DFT results

Within r²SCAN, Mg3IrPd2 in Cmmm is found to have a mean atomic volume of 15.3 Å³ per atom. Within r2SCAN+rVV10, C4H20MnN4Te2 in C2/c is found to have a mean atomic volume of 9.8 Å³ per atom. LuYO3 in C2 was studied in r²SCAN, where its mean atomic volume equals 14.4 Å³ per atom. Sc2Cu3Zn in P63/mmc was studied in r²SCAN, where its mean atomic volume equals 15.1 Å³ per atom. Y4BCl6 in Pbam was studied in r2SCAN+rVV10, where its mean atomic volume equals 28.0 Å³ per atom. Within r²SCAN, TaNiRuPt in Pmmm is found to have a mean atomic volume of 14.1 Å³ per atom. As measured, C6H8N4O4 (Cc) has a volume of 9.28 Å³/atom (290 K, diffraction). C6H8N4O4 in Cc was studied in r2SCAN+rVV10, where its mean atomic volume equals 8.7 Å³ per atom. Rb2PaPuSe4 in P2/m was studied in r2SCAN+rVV10, where its mean atomic volume equals 31.5 Å³ per atom. Mg4Ag4Zn3 in I4/mmm was studied in r²SCAN, where its mean atomic volume equals 17.1 Å³ per atom. Within r2SCAN+rVV10, Ba2U3S9 in C2/c is found to have a mean atomic volume of 28.1 Å³ per atom. Na2PuSnTe4 in P2/m was studied in r2SCAN+rVV10, where its mean atomic volume equals 31.6 Å³ per atom. Sn6AsTe3Se2 in C2/m was studied in r2SCAN+rVV10, where its mean atomic volume equals 28.4 Å³ per atom. Ta2Te in C2/m was studied in r²SCAN, where its mean atomic volume equals 20.6 Å³ per atom. NaCrU2O8 in Cmmm was studied in r2SCAN+U, where its mean atomic volume equals 12.8 Å³ per atom. In experiments on CuAl2 (I4/mcm), the volume is 14.96 Å³/atom (diffraction). Within r²SCAN, CuAl2 in I41/amd is found to have a mean atomic volume of 14.8 Å³ per atom. Within r²SCAN, Zr3Ru3SiP2 in P-62m is found to have a mean atomic volume of 15.4 Å³ per atom. Fr2AgInBr6 in Fm-3m was studied in r2SCAN+rVV10, where its mean atomic volume equals 33.3 Å³ per atom. Within r2SCAN+U, Fe2MoO4 in C2/m is found to have a mean atomic volume of 11.4 Å³ per atom. Within r2SCAN+rVV10, ZrNbTe4 in C2/m is found to have a mean atomic volume of 28.8 Å³ per atom. MgPt2Zn in Cmmm was studied in r²SCAN, where its mean atomic volume equals 14.7 Å³ per atom. Within r²SCAN, Ti4Ir3 in P-1 is found to have a mean atomic volume of 14.9 Å³ per atom. Within r²SCAN, CuMg2WO6 in P1 is found to have a mean atomic volume of 11.0 Å³ per atom. Within r²SCAN, AgBiPtS3 in P212121 is found to have a mean atomic volume of 21.9 Å³ per atom. Within r2SCAN+rVV10, CdIn4P4S in R3m is found to have a mean atomic volume of 25.4 Å³ per atom. Within r2SCAN+rVV10, Ca6Bi3O2 in I4/mmm is found to have a mean atomic volume of 25.7 Å³ per atom. Sr2Pt3Al9 in C2/c was studied in r²SCAN, where its mean atomic volume equals 17.7 Å³ per atom. LiCd2MoF8 in Cmmm was studied in r2SCAN+U, where its mean atomic volume equals 13.8 Å³ per atom. Within r²SCAN, Mg2Ni9P3 in C2/c is found to have a mean atomic volume of 11.4 Å³ per atom. Rb5IBr4 in Immm was studied in r2SCAN+rVV10, where its mean atomic volume equals 41.8 Å³ per atom. Within r²SCAN, Y2CrO6 in I-42m is found to have a mean atomic volume of 13.5 Å³ per atom. La5RhGe2 in Pbam was studied in r²SCAN, where its mean atomic volume equals 29.2 Å³ per atom. Within r²SCAN, Li6HgSn in R-3m is found to have a mean atomic volume of 17.6 Å³ per atom.